Computed values

Ga$_{4}$N$_{2}$AsSb (P$\bar{4}$m2, no. 115) by r²SCAN+SOC (remark: doubtful) => density of states within about 0.4 eV of the Fermi level 0.169 states/eV per atom
ZrNa$_{2}$TeO$_{6}$ (R$\bar{3}$, no. 148), (11$\bar{2}$0)-oriented surface, 8.3 Å film by SevenNet-l3i5+D3(BJ) (machine-learned potential) => surface energy 1.44 J/m2
Zn$_{5}$HgCd$_{2}$S$_{8}$ (P1, no. 1), neutral vacant zinc site (site 1 of 5), 32-atom cell, from the pure elements by r²SCAN => defect formation energy 4.48 eV
ZrSe2Cl2 (C2/m), sheet, 2 layers by HSE06+D3 => ionization energy 6.39 eV
Pd$_{2}$Sc$_{2}$Ca (P4/mbm, no. 127), (100)-oriented surface, 3.9 Å film by optPBE-vdW (remark: doubtful: it includes the strain energy of another functional's geometry) => surface energy 1.24 J/m2
Al$_{6}$As$_{5}$N (P31m, no. 157) by PET-OMAD-S (machine-learned potential) => bulk modulus 79 GPa
Ga$_{2}$Mg$_{5}$ (C2/c, no. 15), (001)-oriented surface, 4.5 Å film by LDA => work function 3.32 eV
Ga$_{2}$CuHf$_{2}$ (P4/mbm, no. 127), (100)-oriented surface, 6.3 Å film by BEEF-vdW => work function 3.99 eV
TiBi$_{2}$O$_{5}$ (Cmc2$_{1}$, no. 36) by r²SCAN+D3(BJ) => calculated widest gap near the Fermi level 3.143 eV, calculated gap between filled and empty levels 3.143 eV
Al$_{2}$Pd$_{4}$Mg$_{3}$ (P$\bar{3}$m1, no. 164), silver replacing palladium (8-fold site), 1 in 16 by N12 => density of states within about 0.4 eV of the Fermi level 0.365 states/eV per atom
Rh$_{3}$Ti$_{5}$ (P6$_{3}$/mcm, no. 193), neutral vacant titanium site (8-fold site), 32-atom cell by r²SCAN => density of states within about 0.4 eV of the Fermi level 1.058 states/eV per atom
InSc$_{2}$YN$_{4}$ (Cmmm, no. 65), neutral indium antisite on the scandium site, 32-atom cell, from the pure elements by PBEsol => defect formation energy 4.23 eV
VNbB (I4/mmm, no. 139), (001)-oriented surface, 19.5 Å film by r²SCAN => density of states within about 0.2 eV of the Fermi level 0.642 states/eV per atom
Sc$_{5}$MgSe$_{6}$ (C2/m, no. 12) by HSE06 => density of states within about 0.4 eV of the Fermi level 0.429 states/eV per atom
Ni$_{2}$ZnSe$_{4}$ (I4$_{1}$/amd, no. 141) by WC => density of states within about 0.4 eV of the Fermi level 0.620 states/eV per atom
Mo$_{13}$V$_{2}$ (P$\bar{1}$, no. 2), (010)-oriented surface, 12.7 Å film by BLYP (remark: doubtful: it includes the strain energy of another functional's geometry) => surface energy 2.38 J/m2
HfSc5Rh4In6 (Amm2) by r²SCAN => calculated band gap 0.00 eV
SnGaBiTe (R3m, no. 160), free-standing 2D crystal, 1 layer by HSE06+D3(BJ) (remark: doubtful) => ionization energy 4.36 eV
RhPtLaGe$_{2}$, (100)-oriented film, about 8 Å thick (on the ordered crystal's own axes), with Ru for the outermost Pt by HSE06 => calculated band gap 0.00 eV
NiK$_{2}$O$_{2}$ (I4/mmm, no. 139) by PET-OMat-S (machine-learned potential) => volume 20.6 Å³/atom; vs experiment: volume 20.06 Å³/atom (diffraction)
LaRbSiC$_{4}$N$_{8}$ (I$\bar{4}$, no. 82) by HSE06 => calculated widest gap near the Fermi level 5.569 eV, calculated gap between filled and empty levels 5.569 eV
Zn$_{7}$S$_{5}$Se$_{2}$ (Imm2, no. 44), neutral vacant sulfur site (site 3 of 3), 28-atom cell, from the pure elements by PET-OMat-S (machine-learned potential) => defect formation energy 3.49 eV
Cd4HgS4Se (Cm) by PBEsol => transverse speed of sound in a polycrystal 1.735 km/s, elastic Debye temperature 197.9 K
AuCa$_{2}$Sr (Pnma, no. 62), (010)-oriented surface, 14.9 Å film by HSE06 (remark: doubtful: it includes the strain energy of another functional's geometry) => surface energy 0.44 J/m2
Zn$_{8}$AuCd$_{3}$Ca$_{4}$ (Cm, no. 8) by MACE-MPA-0 (machine-learned potential) => bulk modulus 45 GPa
6R-TaSe2 (R3m), Ba substituting for Ta (site 2 of 2), 1 in 8 by r²SCAN+SOC => density of states within about 0.4 eV of the Fermi level 0.463 states/eV per atom
SnSi2Ge3 (Cmc21), (010) surface, 10.5 Å film, hydrogen-capped by HSE06 => electron affinity 3.47 eV
Al$_{2}$Ga$_{5}$N$_{5}$P$_{2}$ (P1, no. 1) by HSEsol => calculated widest gap near the Fermi level 0.847 eV, calculated gap between filled and empty levels 0.847 eV
Ca2Pd6Sb3 (P-62m) by HSE06 (remark: doubtful: it includes the strain energy of another functional's geometry) => energy of formation -0.80 eV/atom
AlCsTe$_{2}$ (C2/c, no. 15) by r²SCAN+SOC (remark: doubtful: it includes the strain energy of another functional's geometry) => energy of formation -1.02 eV/atom
VTa$_{5}$Si$_{2}$ (P$\bar{4}$m2, no. 115) by PET-OMat-S (machine-learned potential) => energy of formation -0.27 eV/atom
InGa3B4As6Sb2 (P1) by r²SCAN => mean distance from Ga to its 4 nearest neighbours 2.482 Å